DFT results

Ca2SnO4 in Fddd by r2SCAN+D3(BJ) => formation energy -2.64 eV/atom
RbAlBiH in P3m1 by GGA-PBEsol (remark: doubtful) => static dielectric constant ε_0 14.5
NbWB2 in Amm2 by PBEsol+DMFT (remark: doubtful: differences from other cells or methods may come from unequal k-meshes, smearings or other settings) => quasiparticle mass renormalisation 1.032
Sc2CoGa2 in Amm2 by MACE-MPA-0 (machine-learned potential) (remark: without LO-TO splitting) => highest phonon wavenumber at q = 0 (without LO–TO splitting) 257 1/cm
Sc3Ga2Al3N8 in Cmm2 by GGA-PBEsol => electron effective mass m* 0.46 m_0
TiIrGe in P-62m by LDA (VWN) (remark: doubtful: it includes the strain energy of another functional's geometry) => energy difference ΔE with respect to the Pnma phase 18.16 meV atom⁻¹
WSe2 in P-6m2, under an applied pressure of 2 GPa by r2SCAN+D3(BJ) => m_h* (harmonic average over directions) 1.013 m_0 [observed: WSe2 (1H monolayer, P63/mmc): hole mass 0.4 m_e (monolayer, doped, scanning SET compressibility)]
cubic Fe3O4, -1% [110] uniaxial strain by r²SCAN => volume per atom 10.4 A^3/atom [observed: unstrained Fe3O4 (Fd-3m): volume 10.57 Å³/atom (diffraction)]
WNiCoCu in F-43m by WC (remark: doubtful) => total magnetic moment per atom 0.26 μ_B/atom
Pd4Ag2ZnHg in P4/mmm by rMS-RPBEl => formation energy -0.20 eV/atom
UPt2Al3 in P6/mmm by GGA-PBEsol (remark: not the ground state) => total magnetic moment per atom 0.30 μ_B/atom
PtNi2Cu2Al5 in P4mm by GGA-PBEsol => C33 179.4 GPa, C44 104.8 GPa, Poisson's ratio ν_H in the Hill approximation 0.351, polycrystalline longitudinal sound velocity 5.530 km/s, aggregate shear-wave velocity V_S 2.652 km/s, Debye temperature from elastic wave velocities 380.5 K
Zn3InAlS6 in R3, same cell size and shape as Zn3InAlSe6 by HSE06 => electron effective mass m* 0.23 m_0
SrCaCu2As2 in P-3m1, -0.75% [0001] uniaxial strain by GGA-PBEsol => volume per atom 20.3 A^3/atom
TiAlO3 in Pnma, under biaxial strain of +3% in the (001) plane by WC => theoretical VBM–CBM gap 0.00 eV
Pd3In2Sn3 in R-3m, under an applied pressure of 20 GPa by r2SCAN+rVV10+SOC => near-Fermi-level density of states (DOS, window half-width ≈ 0.2 eV) 0.330 states/eV per atom
CsNaMgPb in Ama2 by r²SCAN => cell length a 6.718 angstrom, lattice parameter b 9.058 angstrom, cell parameter along the c axis 10.99 angstrom, density 3.846 g/cm3, mean NN distance 3.240 angstrom, min. Pb–1NN distance 2.831 angstrom
In4Se3 in R-3m by GGA-PBEsol (remark: doubtful) => near-Fermi-level density of states (DOS, window half-width ≈ 0.2 eV) 0.428 states/eV per atom
Ti2S3Te in P3m1, under an applied pressure of 2 GPa by LDA+SOC => volume per atom 18.5 A^3/atom
tetragonal WO3 in P4/nmm, [100]–[001] shear strain: +4.5% by HSE06 (remark: doubtful) => electron effective mass m* 0.28 m_0 [observed: unstrained WO3 (P21/c): electron mass 0.9 m_e (298 K, approximate value)]
HfTaNb2Ni4Si8 in I4mm, spins alternating (110) planes by HSEsol => theoretical VBM–CBM gap 0.00 eV
Sc4PtNi2Al in R-3m, (0001) biaxial strain, ε_∥ = -1.5%, ε_⊥ = 0 by HSE06 => near-Fermi-level density of states (DOS, window half-width ≈ 0.2 eV) 0.496 states/eV per atom, strain energy per atom 6.559 meV atom⁻¹, mean in-plane stress (negative in compression) -4.195 GPa
La6FeCoSn2 in I4mm by mBEEF => near-Fermi-level density of states (DOS, window half-width ≈ 0.2 eV) 0.590 states/eV per atom
MnFe3 in P4/mmm by HSE06 => near-Fermi-level density of states (DOS, window half-width ≈ 0.4 eV) 0.576 states/eV per atom, spin polarization near the Fermi level -68.18 %, largest local magnetic moment (spin contribution) 3.319 Bohr magnetons
In2GaAlN4 in Amm2, +1% [100] uniaxial strain by GFN1-xTB (tight binding) => strain energy per atom 0.492 meV atom⁻¹, longitudinal stress in uniaxial tension (+) or compression (−) 1.081 GPa
Al2Se3 in Pna2_1, under an applied pressure of 6 GPa by GW (G0W0 from r2SCAN) => theoretical VBM–CBM gap 1.81 eV [observed: Al2Se3 (α) at ambient pressure: band gap 3.1 eV]
delafossite CuAlO2 in R-3m, +2% [0001] uniaxial strain by r²SCAN => strain energy per atom 6.547 meV atom⁻¹, longitudinal stress in uniaxial tension (+) or compression (−) 10.77 GPa
LaAlSe3 in R-3c by r²SCAN => m_h* (harmonic average over directions) 0.358 m_0
HfSn2SiO8 in Pmmm by CAM-B3LYP (remark: doubtful: it includes the strain energy of another functional's geometry) => E − E(Immm ordering) 63.16 meV atom⁻¹
RbVBr6 in F-43m, uniaxial ε_[001] = +4.5%, ε_⊥ = 0 by HSE06 => mean NN distance 2.587 angstrom, min. V–1NN distance 2.416 angstrom, longest V–X distance (X = first-shell neighbor) 2.429 angstrom
Mo3PtB4 in Pmmm by HSE06 => near-Fermi-level density of states (DOS, window half-width ≈ 0.2 eV) 0.331 states/eV per atom
Nb2V3Mo in R-3m, under biaxial strain of -2% in the (0001) plane by HSE06 => theoretical VBM–CBM gap 0.00 eV